First-principles data

C15 CaPd2 (at a pressure of 1.5 GPa) was studied in r2SCAN, where its volume equals 18.6 Å3/atom.

Mg2STe [P3m1] was studied in LDA, where its volume equals 27.2 Å3/atom.

Ag3Co3Fe2 [No. 99] was studied in PET-OMat-S (machine-learned potential), where its volume equals 13.9 Å3/atom.

Within MACE-MPA-0 (machine-learned potential), L12 NiPt3 [Pm-3m] (-1.2% biaxial strain in the (110) plane) is found to have a volume of 14.5 Å3/atom.

O8SiTiZr2 [No. 35] was studied in MACE-MPA-0 (machine-learned potential), where its volume equals 11.2 Å3/atom.

Within PET-MAD-S 1.6 (machine-learned potential), Ga3In2Sb5 [No. 44] (uniaxially strained by -3.6% along [100]) is found to have a volume of 30.7 Å3/atom.

GeSi [No. 51] was studied in PBEsol, where its volume equals 21.3 Å3/atom.

Within r2SCAN, Li3S4V [No. 215] is found to have a volume of 26.1 Å3/atom.

AgGeLi2 [No. 166] (at a pressure of 3 GPa) was studied in PBE, where its volume equals 14.8 Å3/atom. In experiments on AgGeLi2 (R-3m) at ambient pressure, the volume is 15.20 Å³/atom (150 K, diffraction).

Within rev-vdW-DF2, Ge3Se2SnTe2 [No. 6] is found to have a volume of 26.8 Å3/atom.

rutile (O2Ti) was studied in PET-OMat-S+D3(BJ) (machine-learned potential), where its volume equals 10.5 Å3/atom. Experimentally, O2Ti (P42/mnm) has a volume of 10.39 Å³/atom (diffraction).

AlB2-type B2Nb [No. 191] (uniaxially strained by +2% along [0001]) was studied in PBEsol, where its volume equals 9.2 Å3/atom.

Ge2Si3 [No. 8] (biaxial ε∥ = -1%, (010) plane) was studied in CHGNet 0.3.0 (machine-learned potential), where its volume equals 21.6 Å3/atom.

cubic CdF3K was studied in r2SCAN+D4, where its volume equals 16.9 Å3/atom. Experiment gives CdF3K (Pnma) a volume of 16.13 Å³/atom (diffraction).

As6GaIn5 [No. 8] (biaxial ε∥ = +3.6%, (001) plane) was studied in PBE, where its volume equals 30.2 Å3/atom.

WZrO4 [P4/mmm] was studied in LDA, where its volume equals 10.1 Å3/atom.

SSeSnZn [No. 38] (at a pressure of 6 GPa) was studied in r2SCAN, where its volume equals 20.2 Å3/atom.

Within PBEsol, Ag3AsS3 [R3c] (-3% uniaxial strain along [0001]) is found to have a volume of 20.3 Å3/atom. As measured, unstrained Ag3AsS3 (R3c) has a volume of 20.85 Å³/atom (63 K, diffraction).

Within PET-OMat-S+D3(BJ) (machine-learned potential), vacancy-ordered double perovskite Rb2SnBr6 [Fm-3m] (+3% biaxial strain in the (110) plane) is found to have a volume of 35.6 Å3/atom.

CoGeMn [No. 194] (biaxial ε∥ = -2%, (0001) plane) was studied in PBEsol, where its volume equals 11.4 Å3/atom.

Within PET-OMat-S+D3(BJ) (machine-learned potential), AgLuSe2 [No. 19] is found to have a volume of 22.9 Å3/atom.

O5Ti4 [No. 87] (at a pressure of 12 GPa) was studied in PW91, where its volume equals 9.7 Å3/atom.

Within EAM (force field), Mo2TaW2 [No. 12] (biaxial ε∥ = +1.6%, (001) plane) is found to have a volume of 16.5 Å3/atom.

GeN4Si2Zn [No. 82] (at a pressure of 8 GPa) was studied in PBEsol, where its volume equals 10.7 Å3/atom.

AlBiO3 [No. 160] was studied in PBE, where its volume equals 11.5 Å3/atom.

ZrTi3Si4 [Pm] (-2.4% uniaxial strain along [100]) was studied in PET-OMAD-S (machine-learned potential), where its volume equals 15.1 Å3/atom.

Within PET-OMat-S+D3(BJ) (machine-learned potential), berndtite (S2Sn) [No. 164] is found to have a volume of 22.6 Å3/atom.

NW2 [No. 164] was studied in RPBE, where its volume equals 12.5 Å3/atom.

Within PET-MAD-S 1.6 (machine-learned potential), GeSiTi2 [No. 47] is found to have a volume of 15.2 Å3/atom.

Co2GeSi [No. 26] (uniaxially strained by -1.6% along [100]) was studied in PET-OMat-S (machine-learned potential), where its volume equals 12.5 Å3/atom.

Within SevenNet-l3i5 (machine-learned potential), chalcopyrite CuInTe2 (biaxial ε∥ = +0.75%, (100) plane) is found to have a volume of 31.4 Å3/atom. As measured, unstrained CuInTe2 (I-42d) has a volume of 29.33 Å³/atom (diffraction).

Within r2SCAN, CdAl7 [P4/mmm] is found to have a volume of 16.8 Å3/atom.